Computed values

| Compound | Space group | System | Method | Remark | Result | experimental value |
|---|---|---|---|---|---|---|
| SiC | C2/c | - | r2SCAN meta-GGA | doubtful: the cells may differ in a second way, such as a distortion that only some of them made, so their differences needn't come from the stated change | density of states N(E) averaged over approximately EF ± 0.2 eV 0.084 states/eV per atom | - |
| ordered Sn0.375Si0.625 | Pm, monoclinic | - | DFT (PBE) | - | average distance from the Sn site to its 4 nearest neighbors 2.690 Å | - |
| Fe1 S1 | - | 2D sheet | r2SCAN meta-GGA | - | min. optical phonon freq. at Γ (imag. as negative) 254.9 1/cm | - |
| tetragonal LaOCl | P4/nmm | +1.5% biaxial strain in the (001) plane | CHGNet 0.3.0+D3(BJ) (machine-learned potential) | - | mean atomic volume 19 Å³/atom | unstrained LaOCl (P4/nmm): volume = 19.47 Å³/atom (293 K, diffraction) |
| C1 Pb2 Si1 | Pmm2, orthorhombic | -3.6% uniaxial strain parallel to [001] | rev-vdW-DF2 | - | cell length a 3.183 Å; unit cell dimension b 3.633 Å; unit-cell parameter c 7.991 Å; ρ 8.167 g/cm3; mean NN distance 2.239 Å; minimum distance from Pb to its nearest neighbors 2.425 Å | - |
| AgTlTeO3 | Iba2 | - | r2SCAN meta-GGA | - | me* 0.57 m_0 | - |
| rock-salt ZrN | - | - | DFT (PBE) | - | density of states N(E) averaged over approximately EF ± 0.2 eV 0.341 states/eV per atom; mean carrier speed at the Fermi energy 10.00 10⁵ m/s; G_Hill 149.1 GPa; Hill Young's modulus EH 373.2 GPa; elastic constant C11 533.8 GPa; elastic constant C12 108.7 GPa | shear modulus = 159 GPa (NaCl type), Young's modulus = 510 GPa (fcc), C11 = 471 GPa (295 K, neutron scattering), C12 = 88 GPa (rock salt) |
| monoclinic NbTe2 | C2/m | +1.6% biaxial strain in the (001) plane, other dimensions held | r²SCAN+rVV10 | - | density of states N(E) averaged over approximately EF ± 0.2 eV 0.403 states/eV per atom | - |
| WReSeTe3 | P3m1 | - | DFT-LDA | doubtful: it includes the strain energy of another functional's geometry | heat of formation 0.1 eV/atom | - |
| Ba2 Co1 O7 Si2 | P-42_1m, tetragonal | strained +4.5% in shear between [110] and [001] | DFT (PBE) | - | magnetic moment per atom 0.2 μ_B/atom | - |
| ordered TiTa0.5Nb0.5Ru2 | P4/mmm, tetragonal | -2% uniaxial strain parallel to [110] | DFT (PBE) | - | density of states N(E) averaged over approximately EF ± 0.2 eV 0.883 states/eV per atom; energy relative to the unstrained structure 4.066 meV per atom; applied uniaxial stress (σ > 0 for tension) -4.239 GPa | - |
| Nb3CrCN2 | I4mm | at 6 GPa | DFT (PBE) | - | magnetic moment per atom 0.3 μ_B/atom | - |
| Cd1 Ge2 Te3 | P-3m1, trigonal | - | DFT (PBEsol) | doubtful | density of states N(E) averaged over approximately EF ± 0.2 eV 0.117 states/eV per atom | - |
| Cd1 O7 Pb1 Si2 | C2, monoclinic | - | DFT (PBE) | - | direction-averaged hole mass mh (harmonic mean) 1.681 m_0 | - |
| ordered Mg0.25Zn0.75O | R3m, rhombohedral | (10-10)-plane biaxial strain: -0.5% | DFT (PBE) | - | me* 0.19 m_0 | - |
| Ag3 Au3 Sn2 | Pm, monoclinic | - | PET-OMat-S (machine-learned potential) | - | K0 74 GPa | - |
| Pt1 Sn4 | Ccce, orthorhombic | (001)-plane biaxial strain: +0.5% | DFT (PBEsol) | - | density of states N(E) averaged over approximately EF ± 0.2 eV 0.328 states/eV per atom; energy relative to the unstrained structure 0.283 meV per atom; average of the two in-plane principal stresses (tension taken as positive) 0.606 GPa | - |
| Bi1 Ge1 Sb1 Te4 | - | 2D sheet | HSE06 hybrid DFT | doubtful: the step to a band edge, which was taken from another method's bands, may not hold here | computed band gap 0.6 eV | - |
| MnFe5Se6 | P-3m1 | +1.2% biaxial strain in the (0001) plane | DFT-LDA | - | strain perpendicular to the (0001) plane -1.057 % | - |
| ordered Na0.5Li0.5Si | Imm2, orthorhombic | - | DFT (PBEsol) | - | mean atomic volume 25 Å³/atom | - |
| C1 Ge3 Pb1 Si3 | Pmm2, orthorhombic | in the unit cell of SnSi3CGe3 | DFT (PBEsol) | - | mean NN distance 2.208 Å; average distance from the Pb site to its 4 nearest neighbors 2.666 Å | - |
| Co4 Ni1 Si10 | Immm, orthorhombic | (001)-plane biaxial strain: +1.6% | r2SCAN meta-GGA | - | maximum first-shell Co–neighbour separation r_max 2.328 Å; strain perpendicular to the (001) plane -1.428 % | - |
| ordered Ge0.5Si0.5O2 | C2, monoclinic | - | DFT (PBE) | - | minimum distance from Si to its nearest neighbors 1.617 Å; maximum first-shell Si–neighbour separation r_max 1.641 Å | - |
| wurtzite BeSe | P6_3mc, hexagonal | - | SevenNet-0 (machine-learned potential) | - | G_Hill 37.45 GPa; Hill Young's modulus EH 94.83 GPa; elastic constant C11 118.9 GPa; elastic constant C12 45.63 GPa; elastic constant C13 35.89 GPa; elastic constant C33 135.3 GPa | - |
| Bi1 Na1 O2 | P4mm, tetragonal | - | PBE+D3(BJ) | - | heat of formation -1.3 eV/atom | - |
| As1 I3 | R-3, rhombohedral | -1.6% uniaxial strain parallel to [1-100] | r²SCAN+D3(BJ) | - | computed band gap 2.4 eV | unstrained As1 I3 (R-3): band gap = 2.54 eV (single crystal, linear extrapolation to 0 K) |
| O3-type NaCrS2 | R-3m | - | vdW-DF-cx | without LO-TO splitting | highest optical phonon frequency at Γ 325 1/cm | - |
| BiRuLa2O6 | R3 | - | r2SCAN meta-GGA | - | magnetic moment per atom 0.1 μ_B/atom | - |
| ordered In0.5Ga0.5P | Cm, monoclinic | - | MACE-MPA-0 (machine-learned potential) | - | heat of formation -0.3 eV/atom | - |
| Fe1 La1 O3 | P3m1, trigonal | - | DFT-LDA | doubtful: it relaxed to a cell whose proportions differ from the given one's by over 8% | mean atomic volume 13 Å³/atom | Fe1 La1 O3 (Pnma): volume = 12.14 Å³/atom (275 K, diffraction) |
| F8 Fe1 Li2 Zr1 | I-4, tetragonal | - | PBE+U | - | cell length a 5.082 Å; unit-cell parameter c 10.31 Å | - |
| Cl2 Sb2 Sc1 Ta1 | P2/m, monoclinic | at 8 GPa | DFT (PBE) | - | density of states N(E) averaged over approximately EF ± 0.2 eV 0.492 states/eV per atom | - |